Pb3S2Se [Immm], (001) surface, 12.7 Å film / HSE / calculated smallest direct gap 1.502 eV
PbZnO2 [P2_1/m, No. 11] / HSE06+D3(BJ) / calculated smallest direct gap 2.971 eV
WMoTe4 [C2/m, No. 12], freestanding sheet, thickness of 2 layers / LDA / calculated smallest direct gap 1.028 eV
NbWReS6 [Cm], sheet, 2 layers / rev-vdW-DF2 / calculated smallest direct gap 1.289 eV
Zn5S2Se2Te(100) slab [Imm2, No. 44], d_slab = 6.0 Å / r²SCAN / calculated smallest direct gap 1.926 eV
CdO [Fm-3m] / HSE (remark: doubtful: the step to a band edge, which was taken from another method's bands, may not hold here) / calculated smallest direct gap 1.941 eV; vs experimental value: smallest direct gap = 2.35 eV (rocksalt, direct optical gap)
Li2Zn2PAs [R3m], (11-20) surface, 6.2 Å film / HSE / calculated smallest direct gap 1.782 eV
BN (boron nitride) [P-6m2, No. 187] / LDA / calculated smallest direct gap 4.264 eV; vs experimental value: BN (hexagonal (h-BN), P63/mmc): smallest direct gap = 6.4 eV (film, 300 K, photocurrent spectroscopy)
BaTe (barium telluride), slab model of the (110) surface, approx. thickness 10 Å, Ca instead of the outermost Ba / HSE06@PBE / calculated smallest direct gap 2.587 eV
MgCdS2(110) slab [P4/mmm, No. 123], d_slab = 13.3 Å / GGA-PBEsol (remark: doubtful: the gap is so narrow that the bands may be crossed or inverted) / calculated smallest direct gap 1.099 eV
MoSTe [R3m, No. 160] / HSEsol / calculated smallest direct gap 1.993 eV
monoclinic lanthanum tantalate(001) slab [P2_1/c, No. 14], d_slab = 3.8 Å / GGA-PBEsol / calculated smallest direct gap 4.320 eV
beta-gallium(II) sulfide, freestanding sheet, 1L / PBE0@PBE / calculated smallest direct gap 4.423 eV; vs experimental value: bulk GaS (hexagonal, P63/mmc): smallest direct gap = 3.05 eV
GeSb2SeTe3 [R3m], sheet, 1 layer / HSE / calculated smallest direct gap 0.727 eV
CsCNS(100) slab [Pnma, No. 62], d_slab = 7.9 Å / r²SCAN / calculated smallest direct gap 4.835 eV
Al3GaP4(010) slab [Cm, No. 8], d_slab = 7.7 Å / PBE0@PBE / calculated smallest direct gap 3.248 eV
4H-silicon carbide(10-10) slab, 10.7 Å layer with hydrogen surface passivation / GGA-PBE / calculated smallest direct gap 2.582 eV; vs experimental value: bulk SiC (3C, F-43m): smallest direct gap = 6.0 eV (298 K)
CaCd2As2(11-20) slab [P-3m1, No. 164], d_slab = 4.5 Å / GLLB-SC / calculated smallest direct gap 2.230 eV
cubic dititanium carbide(001) slab, d_slab = 4.3 Å / LDA (remark: doubtful: the gap is so narrow that the bands may be crossed or inverted) / calculated smallest direct gap 0.081 eV
PbO (lead(II) oxide) [P4/nmm, No. 129] / HSE06@PBE / calculated smallest direct gap 3.302 eV; vs experimental value: smallest direct gap = 2.84 eV (300 K, optical absorption)
hexagonal molybdenum ditelluride / HSE06@PBE / calculated smallest direct gap 1.528 eV; vs experimental value: smallest direct gap = 1.03 eV (room-temperature photoluminescence)
WMo2S3Se3 [Cm, No. 8], freestanding sheet, 1L / PBE+D3(BJ) / calculated smallest direct gap 1.660 eV
Bi3SbTe6 [Pm], sheet, 2 layers / rev-vdW-DF2 / calculated smallest direct gap 0.525 eV
BaSnF4 [P4/nmm], sheet, 2 layers / PBE0@PBE / calculated smallest direct gap 5.073 eV
SiGe(100) slab [Ama2, No. 40], 7.8 Å layer with hydrogen surface passivation / LDA / calculated smallest direct gap 1.067 eV
cubic sodium thiophosphate(001) slab, d_slab = 6.9 Å / GGA-PBEsol / calculated smallest direct gap 2.701 eV; vs experimental value: bulk Na3PS4 (P-421c): band gap = 4.05 eV (powder, UV-vis diffuse reflectance)
YSc2InN4 [I-4m2] / HSE / calculated smallest direct gap 1.825 eV
MgZnO2(11-20) slab [P3m1, No. 156], d_slab = 6.5 Å / HSE06@PBE / calculated smallest direct gap 4.004 eV; vs experimental value: MgZnO2 (alloy, P63mc): band gap = 4.5 eV (film)
HfTiO4 (hafnium titanate) [P2/c, No. 13], (001)-oriented surface, d_slab = 7.7 Å / GGA-PBE / calculated smallest direct gap 2.384 eV
Al2PAs(11-20) slab [P3m1, No. 156], d_slab = 4.0 Å / HSE06@PBE / calculated smallest direct gap 3.027 eV
CaCdS2O8(010) slab [Amm2, No. 38], d_slab = 6.9 Å / GGA-PBEsol / calculated smallest direct gap 3.921 eV
Nb2O5 (niobium pentoxide) [P2_1/m, No. 11], freestanding sheet, 1L / HSE06@PBE / calculated smallest direct gap 4.843 eV; vs experimental value: bulk Nb2O5 (orthorhombic T-phase, Pbam): band gap = 3.42 eV (powder, UV-vis spectroscopy)